{"formula": "hexagonal W₃Se₂Te₄", "sg": "P-6m2", "case": "uniaxially strained by -2.4% along [0001]", "xc": "DFT-LDA", "atomic volume [Å³/atom]": 22.8}
{"formula": "monoclinic Ta₉Sn₂Pb", "sg": "C2/m", "case": "(100) plane strained biaxially by -3.6%", "xc": "HSE06 hybrid DFT", "atomic volume [Å³/atom]": 18.4}
{"formula": "cubic NbRh", "sg": "Pm-3m", "xc": "r2SCAN meta-GGA", "heat of formation [eV/atom]": -0.19}
{"formula": "Pb3CGe2", "sg": "I-4m2", "xc": "DFT-LDA", "DOS within ~0.2 eV of EF [states/eV per atom]": 0.295, "GH [GPa]": 28.88, "VRH Young's modulus [GPa]": 74.57, "elastic tensor component C11 [GPa]": 97.59, "elastic tensor component C12 [GPa]": 38.29, "elastic tensor component C13 [GPa]": 44.37}
{"formula": "orthorhombic Si₃Al₅", "sg": "Cmmm", "xc": "HISS+SOC", "remark": "doubtful", "DOS within ~0.2 eV of EF [states/eV per atom]": 0.298}
{"formula": "tetragonal Mg₂CdZn₂S₅", "sg": "I-4m2", "xc": "DFT-LDA", "computed Eg (direct) [eV]": 2.044}
{"formula": "stannite-type Cu₂HgSnS₄", "case": "uniaxially strained by +2% along [110]", "xc": "HSE06 hybrid DFT", "computed bandgap energy [eV]": 0.67, "experiment": "unstrained Cu2HgSnS4 (I-42m): band gap 0.9 eV (powder, diffuse reflectance)"}
{"formula": "hexagonal ZnV₄GaC₂", "sg": "P-6m2", "xc": "r2SCAN meta-GGA", "resistivity ρ at 300 K [μΩ·cm]": 40.3}
{"formula": "cubic CuBC₄N₄", "sg": "P-43m", "case": "uniaxially strained by -1.5% along [001]", "xc": "r2SCAN meta-GGA", "wavenumber of the lowest-lying optical phonon at the Brillouin zone centre (negative if imaginary) [1/cm]": 80.91, "orientationally averaged electronic relative permittivity εr,∞": 3.124, "polarization-averaged long-wavelength refractive index": 1.767, "ne − no": -0.016}
{"formula": "monoclinic Sc₄TiO₈", "sg": "C2/m", "xc": "rev-vdW-DF2", "computed bandgap energy [eV]": 2.71}
{"formula": "tetragonal Hf₄W", "sg": "I4/m", "xc": "r2SCAN meta-GGA", "wavenumber of the lowest-lying optical phonon at the Brillouin zone centre (negative if imaginary) [1/cm]": 52.31}
{"formula": "tetragonal Co₄Al₃GaGe₄", "sg": "I4mm", "xc": "PBEsol+SOC", "net magnetization [μ_B/atom]": 0.15}
{"formula": "rhombohedral CdZn₂In₂O₆", "sg": "R3m", "case": "at 10 GPa", "xc": "MACE-MPA-0 (machine-learned potential)", "wavenumber of the lowest-lying optical phonon at the Brillouin zone centre (negative if imaginary) [1/cm]": 38.24}
{"formula": "rhombohedral InGaY₂N₄", "sg": "R3m", "xc": "DFT (PBEsol)", "remark": "doubtful", "low-frequency dielectric constant": 13.9}
{"formula": "monoclinic GaInF₄", "sg": "C2/c", "xc": "HSE06 hybrid DFT", "remark": "without LO-TO splitting", "highest-frequency Γ mode without LO–TO splitting [1/cm]": 597}
{"formula": "monoclinic Cd₄Hg₂Se₂TeS₃", "sg": "C2", "xc": "CAM-B3LYP", "computed bandgap energy [eV]": 3.47}
{"formula": "hexagonal TiS", "sg": "P-6m2", "case": "+1.5% [1-100]/[0001] shear strain", "xc": "DFT (PBEsol)", "remark": "without LO-TO splitting", "highest-frequency Γ mode without LO–TO splitting [1/cm]": 392}
{"formula": "BaZnGa", "sg": "P63/mmc", "case": "on the lattice of SrZnGa", "xc": "HSE06 hybrid DFT", "remark": "doubtful: it relaxed to a cell whose proportions differ from the given one's by over 8%", "wavenumber of the lowest-lying optical phonon at the Brillouin zone centre (negative if imaginary) [1/cm]": 63.07}
{"formula": "tetragonal LuCo₂Ge₂", "sg": "I4/mmm", "case": "uniaxially strained by -1.5% along [001]", "xc": "DFT (PBEsol)", "remark": "without LO-TO splitting", "highest-frequency Γ mode without LO–TO splitting [1/cm]": 320}
{"formula": "tetragonal Ti₂RhSi₂", "sg": "P4/mbm", "xc": "r2SCAN meta-GGA", "remark": "doubtful", "basal-plane resistivity due to electron-phonon scattering at 300 K [μΩ·cm]": 181.1, "c-axis resistivity due to electron-phonon scattering at 300 K [μΩ·cm]": 38.42, "e-ph coupling constant": 0.266, "electron mean free path (EMFP) at 300 K [nm]": 4.272}
{"formula": "cubic Ti₆CuPd", "sg": "Pm-3", "xc": "EAM (force field)", "atomic volume [Å³/atom]": 17.1}
{"formula": "orthorhombic ScTaB₂", "sg": "Amm2", "xc": "RPA@r2SCAN", "heat of formation [eV/atom]": -0.65}
{"formula": "trigonal LaMnSbO₆", "sg": "P312", "xc": "B1WC", "max. atomic spin moment ms [μ_B]": 2.843}
{"formula": "cubic Hf₄O", "sg": "Pm-3m", "xc": "DFT (PBEsol)", "Voigt-Reuss-Hill Poisson ratio ν_VRH": 0.257, "longitudinal sound velocity vl (polycrystalline) [km s⁻¹]": 4.391, "transverse sound velocity vt of the polycrystalline aggregate [km s⁻¹]": 2.510, "θD from elastic constants [K]": 318.9}